Within diffusion Monte Carlo on cohesion (with LDA's fixed nodes), K2Mg3S4 (P2/c) is found to have a diffusion Monte Carlo cohesive energy of 3.61 eV atom⁻¹.

Within DFT-r2SCAN, BBa2BrO3 (P-3m1) is found to have an atomic volume of 21.0 Å3/atom.

B4Mn2Mo3Ti (Amm2) was studied in DFT-r2SCAN, where its K_0 equals 249 GPa.

Ti2MnCu (Fm-3m) was studied in DFT-r2SCAN, where its enthalpy of formation equals -0.07 eV atom⁻¹.

Within the RPA on the volume (on r2SCAN's orbitals), Al3Hf2Zn (R-3m) is found to have a RPA equilibrium volume of 16.84 Å3/atom.

Bi5Fe2O12 (C2/m) was studied in r2SCAN+U (remark: the magnetic order is undecided), where its magnetic moment equals 0.47 μB per atom.

a Mn3Pd7(100) slab (C2/m) was studied in DFT-r2SCAN, where its surface energy per unit area equals 1.70 J m⁻².

Within r2SCAN+rVV10, F6SnZr (P2/c) is found to have an atomic volume of 13.4 Å3/atom. Measurements on it find a volume of 13.83 Å³/atom (295 K, diffraction).